{"formula": "antimony sulfide (Sb2S3)", "sg": "P-1, #2", "case": "Se on the S site (Se(S)) (site 1 of 6), 1/24 substitution", "observed": "undoped Sb2S3 (orthorhombic stibnite, Pnma): band gap = 1.7 eV (single crystal, optical absorption)", "xc": "DD-r2SCANH", "computed widest gap near the Fermi level [eV]": 2.904, "computed gap between filled and empty levels [eV]": 2.904}
{"formula": "LaAg3Zn2", "sg": "P63/mmc", "case": "(10-10) surface, 3.9 Å film", "xc": "vdW-DF-C09", "computed band gap [eV]": 0.00}
{"formula": "CdHg2S3 (100)", "sg": "Cmc21, #36", "case": "18.6 Å thick", "xc": "DFT (r2SCAN)", "ionization energy [eV]": 5.32}
{"formula": "Ta2Mo5", "sg": "R-3m", "case": "(0001) surface, 12.8 Å film", "xc": "HSEsol+SOC", "density of states within about 0.2 eV of the Fermi level [states/eV per atom]": 0.447}
{"formula": "ordered Hf0.5Zr0.5Cl2Br2", "sg": "P2, #3", "xc": "BEEF-vdW", "energy of mixing from HfCl2Br2 and ZrCl2Br2 in the P2/c structure [meV/atom]": -0.175}
{"formula": "Y2ZnSn (010)", "sg": "P21/m, #11", "case": "4.2 Å thick", "xc": "BEEF-vdW", "remark": "doubtful: it includes the strain energy of another functional's geometry", "surface energy [J/m2]": 1.09}
{"formula": "2H-tungsten telluride", "case": "Sc on the W site (Sc(W)), 1/8 substitution", "xc": "DFT (r2SCAN)", "remark": "doubtful", "net spin moment of the cell [μB]": 0.344, "largest spin moment on one atom [μB]": 0.087}
{"formula": "TiCo2NiSi2", "sg": "P21/m", "case": "(010) surface, 3.6 Å film", "xc": "DFT (r2SCAN)", "work function [eV]": 4.51}
{"formula": "SnGe4O9", "sg": "C2", "case": "neutral Ge interstitial, 28-atom cell, from the pure elements", "xc": "AM05", "remark": "doubtful: it includes the strain energy of another functional's geometry", "formation energy [eV]": 1.34}
{"formula": "SrO3 (100)", "sg": "Aea2, #41", "case": "14.7 Å thick", "xc": "HSE12", "computed band gap [eV]": 4.81}
{"formula": "beta1-potassium hexafluorouranate(IV)", "case": "(10-10) surface, 5.7 Å thick", "xc": "DFT-PBEsol", "net magnetic moment [μB/atom]": 0.22}
{"formula": "Ru2IrCuAl2", "sg": "P4/mmm, #123", "case": "Au on the Ru site (Au(Ru)), 1/8 substitution", "xc": "BLYP", "density of states within about 0.4 eV of the Fermi level [states/eV per atom]": 0.808}
{"formula": "tolovkite (IrSbS)", "sg": "P213, #198", "case": "(001) surface, 9.0 Å thick", "xc": "hybrid DFT (HSE06)", "mean distance to the nearest neighbour [Å]": 2.390, "distance between the film's outermost nuclei [Å]": 7.609, "shortest distance between two atoms [Å]": 2.245}
{"formula": "ordered In0.5Ga0.25Al0.25P", "sg": "Pc, #7", "case": "neutral In antisite on the P site (In(P)) (next to 1 Al, 2 Ga and 1 In), supercell size: 32 atoms, reference: pure elements", "xc": "DFT (r2SCAN)", "formation energy [eV]": 2.83}
{"formula": "LuIr3B2", "sg": "P6/mmm, #191", "case": "Sc on the Lu site (Sc(Lu)), 1/6 substitution", "xc": "r2SCAN+SOC", "substitution energy [eV]": 0.30}
{"formula": "Mo2Co2Ni3Si8", "sg": "R3m, #160", "case": "Ge on the Si site (Ge(Si)) (site 6 of 8), 1/24 substitution", "xc": "DFT (r2SCAN)", "density of states within about 0.4 eV of the Fermi level [states/eV per atom]": 0.432}
{"formula": "orthorhombic perovskite calcium zirconium oxide", "xc": "hybrid DFT (HSE06)", "computed band gap [eV]": 5.65}
{"formula": "NbInS2", "sg": "P-6m2, #187", "xc": "hybrid DFT (HSE06)", "density of states within about 0.2 eV of the Fermi level [states/eV per atom]": 0.280, "mean Fermi velocity [10⁵ m/s]": 4.980}
{"formula": "La3Ag2Zn (101)", "sg": "P4/mmm, #123", "case": "10.6 Å thick", "xc": "r2SCAN+SOC", "remark": "doubtful", "density of states within about 0.2 eV of the Fermi level [states/eV per atom]": 1.041}
{"formula": "V3Te2", "sg": "I4/mmm", "xc": "MS-PBEl", "computed band gap [eV]": 0.00}
{"formula": "TiNb3Co7Cu", "sg": "Cm, #8", "case": "neutral Nb monovacancy (V(Nb)) (next to 9 Co, 3 Cu, 3 Nb and 1 Ti), supercell size: 36 atoms, reference: pure elements", "xc": "DFT-PBEsol", "formation energy [eV]": 2.29}
{"formula": "ScBi3S6", "sg": "P21/m", "xc": "DFT (r2SCAN)", "hole mass (harmonic mean over directions) [m_e]": 1.052}
{"formula": "NbVC", "sg": "P3m1, #156", "case": "neutral C monovacancy (v(C)) (next to 6 V), supercell size: 36 atoms, reference: pure elements", "xc": "hybrid DFT (HSE06)", "remark": "doubtful: it includes the strain energy of another functional's geometry", "formation energy [eV]": 3.44}
{"formula": "W2Mo2Co", "sg": "Cm", "xc": "PET-OMat-S (machine-learned potential)", "volume [Å³/atom]": 15.1}